orthorhombic Pb4S3Se (space group Pmmm, no. 47), -2.4% (001) biaxial strain / r2SCAN / cell volume per atom: 27 Å3/atom
PbSrHf2O6 (space group P4/mmm) / AM05 / cell volume per atom: 14 Å3/atom
tetragonal MnLiPO4 (space group I-4, no. 82) / revPBE / cell volume per atom: 13 Å3/atom; vs experiment: MnLiPO4 (Pnma): volume 10.81 Å³/atom (diffraction)
tetragonal ZrHfBa2O6 (space group P4/mmm, no. 123), +4.5% axial strain in the [100] direction / PET-OMat-S (machine-learned potential) / cell volume per atom: 15 Å3/atom
rhombohedral NbKSe3 (space group R3m, no. 160) / PBE / cell volume per atom: 28 Å3/atom
L10 PtFe, -0.5% (001) biaxial strain / LDA / cell volume per atom: 13 Å3/atom; vs experiment: unstrained PtFe (P4/mmm): volume 13.70 Å³/atom (diffraction)
hexagonal AlZr4N3 (space group P63/mmc, no. 194) / PET-OMat-S (machine-learned potential) / cell volume per atom: 14 Å3/atom
orthorhombic Cu3Co (space group Cmmm, no. 65) / PET-OMat-S (machine-learned potential) / cell volume per atom: 12 Å3/atom
tetragonal BiMnNa (space group P4/nmm, no. 129), -1.5% (110) biaxial strain / PBE / cell volume per atom: 25 Å3/atom
Mo2S3Se (space group P3m1), at 1.5 GPa / PBE+D3(BJ) / cell volume per atom: 17 Å3/atom
W3Mo5N8 (space group P-3m1), -2% biaxial strain in the (0001) plane / r2SCAN / cell volume per atom: 10 Å3/atom
trigonal Hg3STe2 (space group P3m1, no. 156), +1.5% axial strain in the [0001] direction / PET-OMAD-S (machine-learned potential) / cell volume per atom: 32 Å3/atom